According to DFT-PBEsol, YGaAl2N4 in Pmm2 (+2.4% uniaxial strain along [010]) has a cell volume per atom of 12.3 Å³ per atom.
At the hybrid DFT (HSE06) level, AuLaO3 in Ama2, No. 40 shows a cell volume per atom of 15.1 Å³ per atom. As measured, AuLaO3 (Pbcm) has a volume of 15.02 Å³/atom (diffraction).
At the WC level, Li3NbO4 (lithium orthoniobate) in C2/m, No. 12 shows a cell volume per atom of 9.3 Å³ per atom. Experimentally, it has a volume of 9.39 Å³/atom (20 K, diffraction).
According to vdW-DF3-opt2, Rb2CdF2Cl2 in I4/mmm (at 6 GPa) has a cell volume per atom of 20.5 Å³ per atom.
According to DFT (r2SCAN), wurtzite-stannite Cu2MgSiS4 (+1% biaxial strain parallel to (001)) has a cell volume per atom of 18.9 Å³ per atom. Experimentally, unstrained Cu2MgSiS4 (Pmn21) has a volume of 18.83 Å³/atom (293 K, diffraction).
According to rVV10, Rh3P3I5Cl in P31m has a cell volume per atom of 25.7 Å³ per atom.
At the DFT (r2SCAN) level, RhFeSrP2 in I-4m2, No. 119 shows a cell volume per atom of 17.5 Å³ per atom.
At the rVV10 level, Ge2S3Se in Pm, No. 6 (+1% biaxial strain parallel to (100)) shows a cell volume per atom of 21.5 Å³ per atom.
At the DFT (LDA) level, NaPCO in R-3, No. 148 shows a cell volume per atom of 15.4 Å³ per atom.
According to PET-OMat-S (machine-learned potential), zinc-blende BeSe in F-43m (-1.6% biaxial strain in the (110) plane) has a cell volume per atom of 16.9 Å³ per atom.
At the DFT-PBEsol level, Pd4BaO8 in R-3m, No. 166 shows a cell volume per atom of 15.7 Å³ per atom.
At the hybrid DFT (HSE06) level, La3LuO6 in P3m1 shows a cell volume per atom of 15.5 Å³ per atom.
At the DFT-PBEsol level, NiGe (nickel germanide) in P2_13, No. 198 shows a cell volume per atom of 12.6 Å³ per atom. When NiGe (Pnma) is measured, the volume is 13.40 Å³/atom (diffraction).
At the TPSS level, HfCo2Cu in P4/mmm shows a cell volume per atom of 12.7 Å³ per atom.
At the DFT (r2SCAN) level, Cu4CdCaO6 in Pmm2, No. 25 (-3% biaxial strain parallel to (100)) shows a cell volume per atom of 11.5 Å³ per atom.
According to r²SCANh, BaTa2O6 (barium metatantalate) in P4/mmm, No. 123 has a cell volume per atom of 14.0 Å³ per atom.
According to DFT (r2SCAN), Zr5Te in Cmmm, No. 65 (under an applied pressure of 8 GPa) has a cell volume per atom of 21.0 Å³ per atom.
At the hybrid DFT (HSE06) level, hexagonal tungsten carbide (+3% biaxial strain parallel to (11-20)) shows a cell volume per atom of 10.8 Å³ per atom. As measured, unstrained WC (P-6m2) has a volume of 10.38 Å³/atom (300 K, diffraction).
At the rigid-ion Morse (force field) level, SnAl2MgO6 in R3, No. 146 shows a cell volume per atom of 9.8 Å³ per atom.
At the DFT (r2SCAN) level, AgLi3Cl4 in R3m, No. 160 shows a cell volume per atom of 21.9 Å³ per atom.
At the r²SCAN+D3(BJ)-ATM level, Cu2PtRhTe8 in C2/m, No. 12 shows a cell volume per atom of 24.8 Å³ per atom.
At the N12 level, YAlGe in P21/m shows a cell volume per atom of 19.5 Å³ per atom. Experiment gives YAlGe (Cmcm) a volume of 20.31 Å³/atom (diffraction).
According to DFT (r2SCAN), AlZnNiLa in R3m, No. 160 has a cell volume per atom of 20.1 Å³ per atom.
According to SCAN+rVV10, GaAs (gallium arsenide) in P4_2/mnm, No. 136 (+1.2% biaxial strain parallel to (001)) has a cell volume per atom of 24.2 Å³ per atom. As measured, unstrained GaAs (F-43m) has a volume of 22.59 Å³/atom (diffraction).
At the optB88-vdW level, NbPt2 in Immm (+3% uniaxial strain along [010]) shows a cell volume per atom of 16.3 Å³ per atom. In experiments on unstrained NbPt2 (Immm), the volume is 15.60 Å³/atom (diffraction).
At the DFT-PBEsol level, ZnCd5Se3STe2 in Cm, No. 8 shows a cell volume per atom of 28.4 Å³ per atom.
According to DFT-PBEsol, Zn2MgS2Te in P3m1, No. 156 has a cell volume per atom of 23.2 Å³ per atom.
At the r²SCAN-L level, B2 ruthenium aluminide shows a cell volume per atom of 13.4 Å³ per atom. In experiments on it, the volume is 13.39 Å³/atom (diffraction).
At the HISS level, PtS in P42/mmc shows a cell volume per atom of 18.5 Å³ per atom. Experimentally, it has a volume of 18.36 Å³/atom (diffraction).
At the hybrid DFT (HSE06) level, Zn3PdNi2 in P4/mmm, No. 123 shows a cell volume per atom of 12.6 Å³ per atom.
According to hybrid DFT (HSE06), K2ZrCl2I4 in C2/m has a cell volume per atom of 39.6 Å³ per atom.
At the PET-OMat-S (machine-learned potential) level, MoTiSi3C5 in P3m1, No. 156 (+1% biaxial strain parallel to (0001)) shows a cell volume per atom of 11.7 Å³ per atom.